Calculated properties

hexagonal ZnMg7 (space group P-6m2); PET-OMAD-S (machine-learned potential); elastic Debye temperature: 350.9 K
SnSiGe2O8 (space group P2); GW (G0W0@PBE); theoretical band gap: 4.2 eV
NaInW2O8 (space group P2), neutral W vacancy (4-fold site), 24-atom cell; LDA; mean outward shift of the defect site's first shell of neighbours: -0.215 Å; largest shift of a host atom: 1.187 Å
hexagonal close-packed lithium metal; LDA; volume: 19 Å³/atom; vs expt.: volume 21.34 Å³/atom (78 K, diffraction)
tetragonal Au3Pt3WMo (space group I4mm); r²SCAN (remark: doubtful: it includes the strain energy of another functional's geometry); energy of mixing from Mo2Pt3Au3 and W2Pt3Au3 in the P4mm structure: -1.556 meV/atom
trigonal GeSSe (space group P3m1); PBE+D3(BJ); energy of formation: -0.3 eV/atom
monoclinic AsSbSTe2 (space group C2/m); PBE0@PBE; theoretical smallest direct gap: 1.335 eV
tetragonal cerium dioxide (CeO2) (space group I4_1/amd); PBE; volume: 18 Å³/atom; vs expt.: CeO2 (Fm-3m): volume 13.18 Å³/atom (298 K, diffraction)
monoclinic silver tetrachloroaluminate (AgAlCl4) (space group C2/m), two-dimensional structure, 4 layers thick; rev-vdW-DF2; theoretical smallest direct gap: 3.006 eV
monoclinic AlGa3O6 (space group Cm), Zn(Ga) (site 2 of 3), with 16.7% zinc; PBEsol; lattice constant a: 12.33 Å; lattice constant b: 3.028 Å; lattice constant c: 5.755 Å; mean distance from the doped site to its 6 nearest neighbours: 2.068 Å; change in volume per atom: 1.116 %
rhombohedral AlGaO3 (space group R3c); GLLB-SC; theoretical smallest direct gap: 6.530 eV; vs expt.: AlGaO3 (alloy, R-3c): band gap 6.45 eV (film, XPS energy-loss onset)
orthorhombic NiCoFe (space group Imm2); PBE; net moment: 1.6 μB/atom; vs expt.: Fe0.3333Co0.3333Ni0.3333 (alloy, Fm-3m): saturation moment per atom 1.7 μB (5 K, SQUID magnetometry)
monoclinic AlSc2N3(001) slab (space group C2/m), 17.7 Å thick; PBE; ionization energy: 3.6 eV
tetragonal CaBa3F4Cl4 (space group I4mm), v(Cl)[0] (13-fold site), periodic cell with 24 atoms; r²SCAN; net spin moment of the cell: 1 μB; largest spin moment on one atom: 0.019 μB
TiCuSb (space group P63/mmc), Hf substituting for Ti, 1 in 12; PBE; substitution energy: 0.0 eV
orthorhombic NbTi2N3(010) slab (space group Immm), 6.5 Å thick; PBEsol (remark: doubtful: it includes the strain energy of another functional's geometry); surface energy: 1.6 J/m2
trigonal Al2Ti4CN(10-10) slab (space group P-3m1), 7.8 Å thick; PBEsol; density of states within about 0.2 eV of the Fermi level: 0.727 states/eV per atom
NbMnGe4, (100) film, about 8 Å thick ({001} on the underlying tetragonal axes), with Si for the outermost Ge; r²SCAN; density of states within about 0.2 eV of the Fermi level: 0.437 states/eV per atom; spin polarisation near the Fermi level: 4.20 %; largest spin moment on one atom: 2.611 μB
trigonal AlGa2As3(11-20) slab (space group P3m1), 6.1 Å thick; PBE; mean distance to the nearest neighbour: 2.478 Å; distance between the film's outermost nuclei: 4.562 Å; shortest distance between two atoms: 2.456 Å
orthorhombic Pt3Cs2S2Se2(110) slab (space group Fmm2), 5.6 Å thick; PBE (remark: doubtful: it includes the strain energy of another functional's geometry); surface energy: 0.6 J/m2
NiSi2 (space group Fm-3m), (111) surface, 15.7 Å film; LDA; density of states within about 0.2 eV of the Fermi level: 0.332 states/eV per atom
FeNi3, (111) thin film, ca. 8 Å thick, outermost nickel exchanged for cobalt; AM05; net moment: 1.5 μB/atom
Cu2ZnSnSe2S2 (space group P1); HSE06+D3(BJ); theoretical band gap: 1.0 eV
zinc-blende SiGe(110) slab, H-capped slab of thickness 7.8 Å; PW91; theoretical band gap: 1.3 eV; vs expt.: Si0.5Ge0.5 (alloy, amorphous): optical gap 1.43 eV (film, hydrogenated a-Si,Ge:H, about 50 at.% Ge, magnetron sputtered, Tauc plot)